Simulation summary

1. L21 Ni2CuSn, under biaxial strain of -1% in the (111) plane: PBEsol atomic volume 13 A^3/atom; vs experiment: unstrained Ni2CuSn (Fm-3m): volume 13.05 Å³/atom (diffraction)
2. Hf6CoSe2 in P-62m, +1.6% uniaxial deformation along [1-100]: r2SCAN+rVV10 calculated band-gap energy 0.0 eV
3. Sn2Pb6Se6TeS in Imm2: r2SCAN0 calculated band-gap energy 1.0 eV
4. Bi2SbS2 in C2/m, under biaxial strain of +1.5% in the (001) plane: HSE06 atomic volume 29 A^3/atom